First-principles data

| Crystal | Symmetry | System | Functional | Volume [Å³ per atom] | experimental value |
|---|---|---|---|---|---|
| Cr2GaC MAX phase | P63/mmc | -3% biaxial strain in the (0001) plane | optPBE-vdW | 10.8 | - |
| CoAg | R-3m | at 2 GPa | MACE-MPA-0 (machine-learned potential) | 14.4 | - |
| NbMnNi₂ | I4/mmm | - | AM05 | 12.2 | - |
| ordered Ba₀.₅Ca₀.₅HfO₃ | Fm3̄m | - | DFT-HSE06 | 14.1 | - |
| Hf₂CoNiSi₄ | Pm | - | DFT-HSE06 | 13.8 | - |
| Mg2PbHg4Se7 | R3m | at 2 GPa | DFT-PBEsol | 28.3 | - |
| InGa₄As₃Bi₂ | R3m | - | MACE-MPA-0 (machine-learned potential) | 28.6 | - |
| C₅H₄N₂O₂ | P2₁/m | - | PET-OMat-S+D3(BJ) (machine-learned potential) | 9.8 | volume 10.17 Å³/atom (293 K, diffraction) |
| CdSnAsSb | Cc | +1% uniaxial strain along [001] | MACE-MPA-0 (machine-learned potential) | 32.6 | - |
| C12H24MnN6O2S4 | P21/c | at 2 GPa | rVV10 | 9.5 | C12H24MnN6O2S4 (P21/c) at ambient pressure: volume 10.80 Å³/atom (200 K, diffraction) |
| SrCaMgH₆ | P3m1 | - | HSEsol | 10.9 | - |
| Heusler MnNi₂Sb | Fm3̄m | uniaxial strain ∥ [001]: -1% | DFT-PBEsol | 13.3 | unstrained MnNi2Sb (Fm-3m): volume 13.50 Å³/atom (diffraction) |
| MgCdSe2 | Amm2 | - | SOGGA | 27.8 | - |
| AgHg₂InSe₂S₂ | P1 | - | PET-OMAD-S (machine-learned potential) | 26.2 | - |
| TiPt3Cu2 | Cmmm | - | r2SCAN+SOC | 13.9 | - |
| ilmenite-type CaSnO₃ | - | - | DFT-PBEsol | 13.4 | volume 13.29 Å³/atom (diffraction) |